{"formula": "Sc₃AlN₄", "sg": "P2/m", "case": "+0.75% biaxial strain parallel to (100)", "xc": "r²SCAN", "V/N [Å³ per atom]": 10.9}
{"formula": "KLiVF6", "sg": "P312", "xc": "GGA-PBEsol", "V/N [Å³ per atom]": 13.1}
{"formula": "Sc₂MnCuSn₄", "sg": "Amm2", "xc": "GGA-PBEsol", "V/N [Å³ per atom]": 19.8}
{"formula": "C₅H₇N₁₁O₆", "sg": "P-1", "case": "under an applied pressure of 2 GPa", "measured": "C5H7N11O6 (P-1) at ambient pressure: volume = 9.97 Å³/atom (150 K, diffraction)", "xc": "r²SCAN+D3(BJ)", "V/N [Å³ per atom]": 8.9}
{"formula": "Mo₃SSe₅", "sg": "Cm", "xc": "GFN1-xTB (tight binding)", "remark": "doubtful: it relaxed to a cell whose proportions differ from the given one's by over 8%", "V/N [Å³ per atom]": 19.7}
{"formula": "Lu4SnTe4", "sg": "C2/m", "xc": "r²SCAN", "V/N [Å³ per atom]": 31.3}
{"formula": "HfFe₄Zn₂Ge", "sg": "P4/mmm", "xc": "vdW-DF2", "remark": "doubtful: it relaxed to a cell whose proportions differ from the given one's by over 8%", "V/N [Å³ per atom]": 13.9}
{"formula": "SrMgSb", "sg": "I4/mmm", "xc": "r²SCAN", "V/N [Å³ per atom]": 29.7}
{"formula": "LaY₅As₆", "sg": "C2/m", "case": "-1% biaxial strain parallel to (010)", "xc": "r²SCAN", "V/N [Å³ per atom]": 25.2}
{"formula": "La₅Y₃Sb₈", "sg": "R-3m", "xc": "PET-OMAD-S (machine-learned potential)", "V/N [Å³ per atom]": 32.0}
{"formula": "LiIrF₆", "sg": "R-3m", "measured": "LiIrF6 (R-3): volume = 12.60 Å³/atom (diffraction)", "xc": "SevenNet-0 (machine-learned potential)", "V/N [Å³ per atom]": 13.5}
{"formula": "Ba₂BiSb₃S₈", "sg": "Cm", "xc": "MACE-MPA-0+D3(BJ) (machine-learned potential)", "V/N [Å³ per atom]": 27.5}
{"formula": "Ga₃AlPAs₃", "sg": "Pmm2", "case": "ε_[100] = -1.5%, uniaxial", "xc": "GFN1-xTB (tight binding)", "V/N [Å³ per atom]": 22.9}
{"formula": "HfTaV₂O₆", "sg": "R3", "case": "under an applied pressure of 15 GPa", "xc": "r²SCAN", "V/N [Å³ per atom]": 10.6}
{"formula": "Eu₄GeSTe₄", "sg": "I4mm", "xc": "GGA-PBEsol", "V/N [Å³ per atom]": 29.9}
{"formula": "Ta₃Hf₂W₃", "sg": "Immm", "xc": "HSE", "V/N [Å³ per atom]": 18.1}